* YCu4Zn8 (I4/mmm): DFT (r2SCAN) bulk modulus 111 GPa
* La3Cu2 (I4/mmm, tetragonal): DFT (r2SCAN) bulk modulus 41 GPa
* NiPt3Si4 (P21/m, monoclinic): DFT-LDA bulk modulus 203 GPa
* LaCrO3 (lanthanum orthochromite) (Pnma, orthorhombic): r2SCAN+U bulk modulus 185 GPa [experiment: bulk modulus = 188 GPa (high-pressure neutron powder diffraction at room temperature)]
* Mn3WO6 (R-3, rhombohedral): r2SCAN+U bulk modulus 138 GPa
* Ni3SiB (C2/m, monoclinic): DFT (r2SCAN) bulk modulus 213 GPa
* MnFeGa2 (Pmmm, orthorhombic): DFT (r2SCAN) bulk modulus 121 GPa
* Mn8Co (I4/mmm, tetragonal): DFT (r2SCAN) bulk modulus 92 GPa
* La4YSi2B8 (P4/mbm): DFT (r2SCAN) bulk modulus 109 GPa
* SmRhBi (Pnma): r2SCAN+rVV10 bulk modulus 108 GPa
* ZrNb2B4 (Immm, orthorhombic): DFT (r2SCAN) bulk modulus 262 GPa
* Hf2ZrSb (I-4, tetragonal): DFT (r2SCAN) bulk modulus 118 GPa